Task: estimate the PET-OMAD-S (machine-learned potential) result for Zr3TiN4 in Pmmm.
Answer: volume 11.2 Å³ per atom

Task: estimate the GGA-PBE result for LiAgTa2O6 in R3.
Answer: volume 11.9 Å³ per atom

Q: What does GGA-PBE give for VMo3Ge4Si4 in Imm2?
A: The volume is 14.3 Å³ per atom.

Task: estimate the GGA-PBEsol result for Cu2NiAg in R3m (remark: doubtful).
Answer: c-axis length 25.16 angstrom

Task: estimate the GGA-PBE result for TiSnO4 in P2_1.
Answer: volume 24.0 Å³ per atom

Measurements on unstrained GeS (amorphous) find a density of 3.31 g/cm³.
Q: What does rev-vdW-DF2 give for GeS in R3m (-3% biaxial strain in the (0001) plane)?
A: The a-axis length is 3.684 angstrom, the c-axis length is 10.27 angstrom, the D_calc is 4.319 g/cm³, the ⟨d_NN⟩ is 2.512 angstrom, the shortest bond length from Ge to its first coordination sphere is 2.512 angstrom and the distance from germanium to the furthest atom in its first coordination sphere is 2.512 angstrom.

Q: What does GGA-PBE give for CdSnO3 in C2/m?
A: The electron band mass is 0.12 m0.

Task: estimate the MACE-MPA-0 (machine-learned potential) result for SiSn in C222.
Answer: volume 21.8 Å³ per atom

Task: estimate the r2SCAN+rVV10 result for Sn2WMoSe8 in Imm2 (-2.4% uniaxial strain along [001]).
Answer: a-axis length 3.558 angstrom, b 25.87 angstrom, c-axis length 5.978 angstrom, D_calc 6.934 g/cm³, ⟨d_NN⟩ 2.613 angstrom and shortest bond length from Mo to its first coordination sphere 2.574 angstrom

Task: estimate the MACE-MPA-0 (machine-learned potential) result for ScNbO4 in Cmmm (+2.4% biaxial strain in the (010) plane).
Answer: volume 12.8 Å³ per atom

Q: What does r²SCAN give for TiVO4 in I4_1md (+2.25% biaxial strain in the (001) plane)?
A: The density of states N(E) averaged over approximately E_F ± 0.4 eV is 0.284 states/eV per atom, the spin polarization P close to the Fermi level is 99.02 % and the largest local spin magnetic moment μ_spin is 1.023 μB.

Task: estimate the GGA-PBE result for Ta2O4Te in C2/m (at 6 GPa).
Answer: calculated band gap E_g 0.00 eV

Task: estimate the MACE-MPA-0 (machine-learned potential) result for ZnGeN2 in P-6m2 (remark: doubtful: it includes the strain energy of another functional's geometry).
Answer: E_form 0.67 eV/atom

Task: estimate the r2SCAN+rVV10 result for Y2ZrSiO7 in Cm.
Answer: volume 14.5 Å³ per atom

As measured, unstrained SnO (P4/nmm) has a smallest direct gap of 2.27 eV.
Q: What does DFT-LDA give for tetragonal SnO (+2.4% biaxial strain in the (001) plane)?
A: The calculated minimum direct energy gap is 1.849 eV.

As measured, PbTe (Fm-3m) has a highest zone-centre phonon of 25.81 cm⁻¹ (rocksalt, single crystal, 100 K, inelastic neutron scattering).
Q: What does GGA-PBEsol give for rock-salt PbTe in Fm-3m (remark: without LO-TO splitting)?
A: The highest optical phonon frequency at Γ is 43 1/cm.

As measured, BaSrTi2O6 (alloy, Pm-3m) has a smallest direct gap of 3.96 eV (film, optical transmittance).
Q: What does HSE give for BaSrTi2O6 in Cm?
A: The calculated minimum direct energy gap is 3.717 eV.

Task: estimate the PBEsol+D3 result for CsCdI2Br in Pmmm.
Answer: volume 36.9 Å³ per atom

Q: What does PBE+U give for Na2Mn3Te3O16 in C2?
A: The a-axis length is 9.381 angstrom, the b is 11.61 angstrom, the c-axis length is 6.781 angstrom and the angle β between the conventional lattice vectors a and c is 129.7 deg.

Task: estimate the GGA-PBEsol result for Ge5Sn in P2/m (+1.2% biaxial strain in the (001) plane).
Answer: volume 25.2 Å³ per atom

Q: What does DFT-LDA give for SrSeS in Cc?
A: The D_calc is 4.335 g/cm³, the ⟨d_NN⟩ is 2.521 angstrom, the a-axis length is 9.046 angstrom, the b is 4.535 angstrom, the c-axis length is 8.422 angstrom and the angle β between the conventional lattice vectors a and c is 118.2 deg.

Q: What does GGA-PBEsol give for Hf2TiVO8 in Cm?
A: The shortest bond length from V to its first coordination sphere is 1.665 angstrom and the distance from vanadium to the furthest atom in its first coordination sphere is 1.665 angstrom.

Measurements on Li3FeN2 (Ibam) find a = 4.872, b = 9.677, c = 4.792 Å (powder, X-ray diffraction, on the paper's own axes).
Q: What does GGA-PBEsol give for Li3FeN2 in Ibam (at 12 GPa)?
A: The a-axis length is 4.598 angstrom, the b is 9.086 angstrom, the c-axis length is 4.511 angstrom, the D_calc is 3.689 g/cm³, the ⟨d_NN⟩ is 1.932 angstrom and the shortest bond length from N to its first coordination sphere is 1.860 angstrom.

Q: What does rev-vdW-DF2 give for NbMo2ReS8 in P3m1 (+1.5% biaxial strain in the (0001) plane)?
A: The net magnetic moment μ is 0.03 μB per atom.

Task: estimate the PET-MAD-S 1.6 (machine-learned potential) result for MoCSi in I4mm (+1% biaxial strain in the (001) plane).
Answer: volume 12.5 Å³ per atom

Q: What does PET-MAD-S 1.6 (machine-learned potential) give for Ga5AsSb4 in I-4?
A: The volume is 27.6 Å³ per atom.

Q: What does MACE-MPA-0 (machine-learned potential) give for LaAl3O6 in R3?
A: The E_form is -3.17 eV/atom.

Q: What does GGA-PBEsol give for V2O5 in Pmm2 (on the lattice of Ta2O5) (remark: doubtful: a control may not isolate what it is meant to, or may not be quite as described)?
A: The ⟨d_NN⟩ is 1.813 angstrom and the average distance from the V site to its first coordination shell is 2.022 angstrom.

Q: What does PW91 give for TiHf2NbSi8 in Pmm2?
A: The density of states N(E) averaged over approximately E_F ± 0.4 eV is 0.356 states/eV per atom.

Task: estimate the GW (G₀W₀@PBE) result for Ge2As2Te5 in P-3m1.
Answer: calculated band gap E_g 0.38 eV

Q: What does GGA-PBE give for MoSi in P2_13 (+2.4% biaxial strain in the (110) plane)?
A: The density of states N(E) averaged over approximately E_F ± 0.2 eV is 0.723 states/eV per atom, the strain energy per atom is 20.50 meV per atom and the mean in-plane stress (negative in compression) is 9.079 GPa.

Q: What does GGA-PBEsol give for HgZn2S2Se in P3m1?
A: The a-axis length is 3.969 angstrom, the c-axis length is 9.804 angstrom, the D_calc is 5.892 g/cm³ and the ⟨d_NN⟩ is 2.388 angstrom.